Calculated properties

crystal, symmetry, method, remark, net moment [μB/atom], observed
TiRh, P4/mmm, BEEF-vdW, -, 0.00, -
YIG (yttrium iron garnet), -, RPBE, -, 0.25, saturation moment per atom = 0.25 μB (garnet)
heazlewoodite (trinickel disulphide), -, GGA-PBE, -, 0.00, -
LaTi₂Al₂₀, Fd3̄m, HSE, -, 0.00, -
ScOs₂, P6₃/mmc, r2SCAN+D4, -, 0.00, -
cementite (triiron carbide), Pnma, HSEsol, -, 2.04, "saturation moment per atom = 1.2 μB (cementite, 291 K, average per Fe atom at 18 C)"
calcite-type iron(II) carbonate, -, r2SCAN+U, in its own antiferromagnetic order, 0.00, -
cobalt thiophosphate, C2/m, HSEsol, in its own antiferromagnetic order, 0.00, -
berthierite (FeSb₂S₄), Pnma, BLYP, it relaxed far from the starting structure; in its own antiferromagnetic order, 0.00, -
manganomanganic oxide, I4₁/amd, optB86b-vdW, in its own antiferromagnetic order, 0.00, "saturation moment per atom = 0.264 μB (body-centred tetragonal, 0 K)"
lithium manganese(II) phosphate, Pnma, r2SCAN+U, in its own antiferromagnetic order, 0.00, -
rhombohedral chromic bromide, -, r2SCAN+D3, D3 may have made this false, 0.75, saturation moment per atom = 0.75 μB (extrapolated to 0 K)
Magnéli phase tetratitanium heptaoxide, -, vdW-DF3-opt2, -, 0.07, -
Cs₂AgF₄, Cmce, SCAN, -, 0.14, saturation moment per atom = 0.1286 μB (saturation magnetization)
tetragonal caesium superoxide, I4/mmm, BEEF-vdW, -, 0.33, -
C15 ZrFe₂, -, vdW-DF-cx, -, 1.00, net moment = 1.05 μB/atom (at 4.2 K)